Calculated properties

Q: What does DFT (PBEsol) give for MgSbAs (Pna2₁) (remark: doubtful)?
A: The mean electronic relative permittivity is 11.10 and the long-wavelength refractive index (mean over directions) is 3.331.

Q: What does r2SCAN meta-GGA give for AgAlSTe (I212121)?
A: The mean electronic relative permittivity is 6.463 and the long-wavelength refractive index (mean over directions) is 2.542.

Task: estimate the DFT (PBEsol) result for calcium niobium vanadium oxide (Ca₃NbVO₈) (Cm).
Answer: mean electronic relative permittivity 3.834 and long-wavelength refractive index (mean over directions) 1.958

Task: estimate the DFT (PBEsol) result for thallium niobium oxide (TlNbO₃) (R3m).
Answer: mean electronic relative permittivity 6.987 and long-wavelength refractive index (mean over directions) 2.643

Task: estimate the r2SCAN meta-GGA result for AgGeNO (Pmc21).
Answer: mean electronic relative permittivity 5.029 and long-wavelength refractive index (mean over directions) 2.243

Task: estimate the r2SCAN meta-GGA result for Sr₂As₂O₂Te₃ (C2/m) (remark: doubtful).
Answer: mean electronic relative permittivity 16.27 and long-wavelength refractive index (mean over directions) 4.033

Q: What does AK13 give for GaAlSTe₂ (Cc)?
A: The mean electronic relative permittivity is 5.930 and the long-wavelength refractive index (mean over directions) is 2.435.

Task: estimate the AK13 result for Ca3WO6 (C2/m) (-3% uniaxial strain along [100]).
Answer: mean electronic relative permittivity 3.841 and long-wavelength refractive index (mean over directions) 1.960

Task: estimate the r2SCAN meta-GGA result for ordered CdSe₀.₂₅S₀.₇₅ (Amm2).
Answer: mean electronic relative permittivity 5.394 and long-wavelength refractive index (mean over directions) 2.323
When CdSe0.25S0.75 (alloy, P63mc) is measured, the refractive index is 2.32 (film, transmission).

Q: What does r2SCAN+D3(BJ) give for calcium titanium oxide (CaTiO₃) (Imma)?
A: The mean electronic relative permittivity is 5.619 and the long-wavelength refractive index (mean over directions) is 2.370.
In the lab, CaTiO3 (Pnma) shows an electronic permittivity of 6 (300 K). In the lab, CaTiO3 (perovskite, Pnma) shows a refractive index of 2.34 (at 589 nm).

Q: What does r2SCAN meta-GGA give for NiAs-type MgS?
A: The mean electronic relative permittivity is 4.932, the long-wavelength refractive index (mean over directions) is 2.221 and the birefringence (extraordinary less ordinary index) is 0.004.
Measurements on MgS (Fm-3m) find a refractive index of 2.268 (at 589 nm, 298 K). Measurements on MgS (rock-salt, Fm-3m) find an electronic permittivity of 5.11.

Q: What does N12 give for calcium magnesium thallium chloride (CaMgTl₂Cl₆) (R3̄)?
A: The mean electronic relative permittivity is 3.383, the long-wavelength refractive index (mean over directions) is 1.839 and the birefringence (extraordinary less ordinary index) is -0.031.

Task: estimate the DFT (PBEsol) result for ordered Hg₀.₂₅Mg₀.₇₅Te (Amm2) (uniaxial [001] strain of -2%) (remark: doubtful).
Answer: mean electronic relative permittivity 7.362 and long-wavelength refractive index (mean over directions) 2.713

Task: estimate the r2SCAN+D3(BJ)-ATM result for Ga₃AlP₂As₂ (P3m1) (uniaxial [11̄00] strain of +0.8%).
Answer: mean electronic relative permittivity 9.519 and long-wavelength refractive index (mean over directions) 3.085

Task: estimate the DFT-LDA result for CaBiAsO₆ (P312).
Answer: mean electronic relative permittivity 4.253, long-wavelength refractive index (mean over directions) 2.062 and birefringence (extraordinary less ordinary index) -0.337

Q: What does r2SCAN meta-GGA give for Na2CdSnSeS3 (P1)?
A: The mean electronic relative permittivity is 4.324 and the long-wavelength refractive index (mean over directions) is 2.079.

Q: What does HLE16 give for strontium titanium oxide (SrTiO₃) (P2₁/m) (uniaxial [001] strain of -1.5%)?
A: The mean electronic relative permittivity is 3.235 and the long-wavelength refractive index (mean over directions) is 1.799.
In experiments on unstrained SrTiO3 (Pm-3m), the electronic permittivity is 5.8 (powder, infrared reflectivity fit) and the refractive index is 2.3853 (at 640 nm).

Task: estimate the r2SCAN meta-GGA result for Na2Al2PoTe3 (Fmm2).
Answer: mean electronic relative permittivity 6.806 and long-wavelength refractive index (mean over directions) 2.609

Q: What does DFT (PBEsol) give for Cd₂Zn₂STe₃ (Pmm2) (remark: doubtful)?
A: The mean electronic relative permittivity is 8.663, the mean lattice thermal conductivity at 300 K is 4.465 W/(m K), the mean lattice thermal conductivity at 300 K with a single isotope of each element is 4.547 W/(m K) and the long-wavelength refractive index (mean over directions) is 2.943.

Task: estimate the DFT (PBEsol) result for Li2CaZnSb2 (P-4m2) (remark: doubtful).
Answer: mean electronic relative permittivity 12.07, mean lattice thermal conductivity at 300 K 1.373 W/(m K), lattice thermal conductivity across the c axis at 300 K 1.518 W/(m K), lattice thermal conductivity along the c axis at 300 K 1.083 W/(m K), mean lattice thermal conductivity at 300 K with a single isotope of each element 1.391 W/(m K) and long-wavelength refractive index (mean over directions) 3.474

Q: What does r2SCAN meta-GGA give for cesium potassium zinc oxide (CsKZnO₂) (I4mm)?
A: The mean electronic relative permittivity is 2.873, the long-wavelength refractive index (mean over directions) is 1.695 and the birefringence (extraordinary less ordinary index) is 0.114.

Task: estimate the r2SCAN meta-GGA result for ordered NaBr₀.₂₅Cl₀.₇₅ (Amm2).
Answer: mean electronic relative permittivity 2.046 and long-wavelength refractive index (mean over directions) 1.430

Task: estimate the r2SCAN meta-GGA result for BaSr₃H₄N₄ (Imm2).
Answer: mean electronic relative permittivity 4.091 and long-wavelength refractive index (mean over directions) 2.023

Task: estimate the DFT (PBEsol) result for Cd₃Mg₃S₂Se₄ (P3m1) (remark: doubtful).
Answer: mean electronic relative permittivity 5.690 and long-wavelength refractive index (mean over directions) 2.385

Q: What does DFT-LDA give for InGaAl2P4 (P-42m)?
A: The mean electronic relative permittivity is 9.682 and the long-wavelength refractive index (mean over directions) is 3.112.

Q: What does DFT (PBEsol) give for Rb₂TeS₂ (Cmc2₁) (biaxially strained by +3% in the (001) plane, cell otherwise fixed) (remark: doubtful)?
A: The mean electronic relative permittivity is 6.055 and the long-wavelength refractive index (mean over directions) is 2.461.

Task: estimate the DFT (PBEsol) result for YScCO (P6₃mc) (remark: doubtful).
Answer: mean electronic relative permittivity 8.909 and long-wavelength refractive index (mean over directions) 2.985

Q: What does r2SCAN meta-GGA give for AgZn₂AlS₃O (Cm)?
A: The mean electronic relative permittivity is 5.301 and the long-wavelength refractive index (mean over directions) is 2.303.

Q: What does DFT (PBEsol) give for polar orthorhombic ZrO₂?
A: The mean electronic relative permittivity is 5.521 and the long-wavelength refractive index (mean over directions) is 2.350.
Measurements on ZrO2 (phase not stated) find an electronic permittivity of 4.8 (from refractive index squared) and a refractive index of 2.19.

Q: What does r2SCAN+D3(BJ) give for Sr₂GeO₄ (P2₁/m)?
A: The mean electronic relative permittivity is 3.076 and the long-wavelength refractive index (mean over directions) is 1.754.

Task: estimate the N12 result for thorium thallium indium fluoride (ThTlInF₆) (P6̄).
Answer: mean electronic relative permittivity 3.243 and long-wavelength refractive index (mean over directions) 1.801

Q: What does DFT (PBEsol) give for barium lead zirconium oxide (BaPbZr₂O₆) (Imm2)?
A: The mean electronic relative permittivity is 5.519 and the long-wavelength refractive index (mean over directions) is 2.349.